Simulation summary

Within DFT (LDA), a 2D form of ZrTe₂ (bilayer, 180° twist, Te above subsurface Te) (remark: doubtful) is found to have a vacuum work function of 5.13 eV.
hexagonal Ta₂CN (P6̄m2, #187) (m/n superlattice, m = 2, n = 2) was studied in DFT (PBE), where its volume equals 11.3 A^3/atom.
monoclinic MoZr₂HfC₄ (Cm, #8) was studied in DFT (PBEsol), where its density of states within about 0.4 eV of the Fermi energy equals 0.333 states/eV per atom.
WRu2Co (P-6m2) was studied in DFT (PBE), where its ΔH_f equals 0.15 eV/atom.
Within MS2, orthorhombic CrMnN₂F₂ (Cmmm, #65) (m/n superlattice, m = 1, n = 1) is found to have a magnetic moment per atom of 0.83 μB/atom.
Within DFT (LDA), orthorhombic NiPtGe₂ (Pmn2₁, #31) is found to have a density of states within about 0.4 eV of the Fermi energy of 0.312 states/eV per atom.
Within DFT (PBEsol), Ga4P2SbAs (Pm) (2 + 2 superlattice) (remark: doubtful: the gap is so narrow that the bands may be inverted) is found to have a direction-averaged hole mass m_h (harmonic mean) of 0.126 m_0.
Within DFT (PBEsol), IrPtCo2Si4 (Pm) (2 + 2 superlattice) is found to have a density of states within about 0.4 eV of the Fermi energy of 0.356 states/eV per atom.
monoclinic NiPdGeSi (Pm, #6) was studied in MACE-MPA-0 (machine-learned potential), where its volume equals 14.3 A^3/atom.
3C-GaP was studied in DFT (PBE), where its volume equals 20.8 A^3/atom. Experimentally, GaP (F-43m) has a volume of 20.24 Å³/atom (diffraction).
orthorhombic SiGeS₄ (Pbcm, #57) (m/n superlattice, m = 2, n = 2) was studied in MACE-MPA-0+D3(BJ) (machine-learned potential), where its ΔH_f equals -0.56 eV/atom.
A sheet of Tl2O (two layers, turned 180°, Tl over Tl) was studied in DFT (r2SCAN), where its computed electronic band gap equals 0.91 eV.
CoNiB2 (Amm2) was studied in SCAN, where its density of states within about 0.4 eV of the Fermi energy equals 0.426 states/eV per atom.
Within RPBE, L10 PdNi (m/n superlattice, m = 1, n = 1) is found to have a magnetic moment per atom of 0.54 μB/atom.
A 2D form of MoSTe (bilayer, 180° twist, S on top of Te) was studied in HSEsol, where its computed electronic band gap equals 0.37 eV.
Ga2SbAs (P-4m2) (3 + 3 superlattice) was studied in PET-MAD-S 1.6 (machine-learned potential), where its elastic Debye temperature θ_D equals 287.6 K.
Within DFT (PBEsol), half-Heusler SnPdHf is found to have a ΔH_f of -0.77 eV/atom.
A 2D form of Bi₂Se₃ (parallel-stacked bilayer, Se on top of Se) was studied in PBE+D4, where its computed direct gap E_g,dir equals 0.789 eV.
RuOs (P-6m2) (1 + 1 superlattice) was studied in DFT (PBEsol), where its mass density equals 17.76 g cm⁻³, its nearest-neighbor distance averaged over all atoms equals 2.652 angstrom, its unit-cell parameter a equals 2.710 angstrom, its length of lattice vector c equals 4.282 angstrom, its Os–neighbour distance averaged over the 12 closest atoms equals 2.681 angstrom and its Ru–neighbour distance averaged over the 12 closest atoms equals 2.681 angstrom.
In4AsPSb2 (Pc) (2 + 2 superlattice) was studied in DFT (PBEsol), where its ΔH_f equals -0.10 eV/atom.
tetragonal Hf₄CN (P4̄2₁m, #113) (m/n superlattice, m = 2, n = 2) was studied in DFT (PBE), where its computed electronic band gap equals 0.00 eV.
Within rSCAN, a 2D form of Cd₂AsI (bilayer, parallel stacking, I over As) is found to have an ionization energy of 4.40 eV.
monoclinic Sn₂CuCoAg₄ (Pm, #6) (m/n superlattice, m = 1, n = 1) was studied in DFT (PBEsol), where its mass density equals 9.911 g cm⁻³, its nearest-neighbor distance averaged over all atoms equals 2.666 angstrom, its unit-cell parameter a equals 5.321 angstrom, its b lattice parameter equals 4.463 angstrom, its length of lattice vector c equals 5.583 angstrom and its ∠(a, c) of the conventional cell equals 90.47 degrees.
Within PET-OMat-S+D3(BJ) (machine-learned potential), a 2D form of InTe (2L, θ = 180°, Te-over-hollow registry) is found to have an interlayer binding energy of the bilayer of 0.306 J m⁻².